DFT results

| Compound | Symmetry | Case | Functional | Result | observed |
|---|---|---|---|---|---|
| NbTaC | P3m1 | - | GGA-PBEsol | C$_{13}$ 138.8 GPa; C$_{33}$ 481.7 GPa; C$_{44}$ 103.7 GPa; polarization-averaged intraband plasma energy 2.990 eV; intraband plasma frequency ω$_p$ (E ∥ ab) 2.902 eV; c-axis unscreened plasma energy 3.159 eV | - |
| wurtzite zinc sulfide | P6$_3$mc | - | GGA-PBEsol | C$_{13}$ 47.28 GPa; C$_{33}$ 151.2 GPa; C$_{44}$ 28.33 GPa; Hill-averaged Poisson ratio 0.313; polycrystalline longitudinal elastic wave velocity v$_l$ 5.434 km s⁻¹; isotropic aggregate V$_S$ 2.833 km s⁻¹ | C13 46 GPa (single crystal, ultrasonic), C33 140 GPa (single crystal, ultrasonic), C44 28.6 GPa, Poisson's ratio 0.31 (single crystal); ZnS (F-43m): transverse speed of sound 2.776 km/s (295 K, Voigt-Reuss-Hill average of measured elastic constants); ZnS (sphalerite, F-43m): longitudinal speed of sound 5.38 km/s (isotropic polycrystal average) |
| AlGa$_2$PSb$_2$ | I$\bar{4}$m2 | - | GGA-PBEsol | C$_{13}$ 43.97 GPa; C$_{33}$ 95.09 GPa; C$_{44}$ 41.71 GPa; Hill-averaged Poisson ratio 0.261; hardness (Vickers, empirical estimate) 5.168 GPa; polycrystalline longitudinal elastic wave velocity v$_l$ 4.728 km s⁻¹ | - |
| Ru$_2$AgNi | P4/mmm | - | r²SCAN | C$_{13}$ 182.0 GPa; C$_{33}$ 273.2 GPa; C$_{44}$ 119.3 GPa; polarization-averaged intraband plasma energy 6.427 eV; intraband plasma frequency ω$_p$ (E ∥ ab) 7.096 eV; c-axis unscreened plasma energy 4.818 eV | - |
| BiBaLi | P6$_3$/mmc | - | GGA-PBEsol | C$_{13}$ 19.16 GPa; C$_{33}$ 39.31 GPa; C$_{44}$ 25.99 GPa; Hill-averaged Poisson ratio 0.193; polycrystalline longitudinal elastic wave velocity v$_l$ 3.152 km s⁻¹; isotropic aggregate V$_S$ 1.944 km s⁻¹ | - |
| WZrC$_2$ | P$\bar{6}$m2 | - | GGA-PBEsol | C$_{13}$ 165.8 GPa; C$_{33}$ 623.0 GPa; C$_{44}$ 118.8 GPa; polarization-averaged intraband plasma energy 3.476 eV; intraband plasma frequency ω$_p$ (E ∥ ab) 2.871 eV; c-axis unscreened plasma energy 4.446 eV | - |
| ZnSiN2 | P3m1 | +2% biaxial strain in the (0001) plane | GGA-PBEsol | C$_{13}$ 81.67 GPa; C$_{33}$ 368.6 GPa; C$_{44}$ 73.97 GPa; E(ε) − E(0) 9.352 meV atom⁻¹; average of the two in-plane principal stresses (tension taken as positive) 7.559 GPa; Hill-averaged Poisson ratio 0.268 | - |
| ZrHfCN | P3m1 | - | r²SCAN | C$_{13}$ 91.23 GPa; C$_{33}$ 568.4 GPa; C$_{44}$ 114.1 GPa; polarization-averaged intraband plasma energy 4.466 eV; intraband plasma frequency ω$_p$ (E ∥ ab) 3.728 eV; c-axis unscreened plasma energy 5.660 eV | - |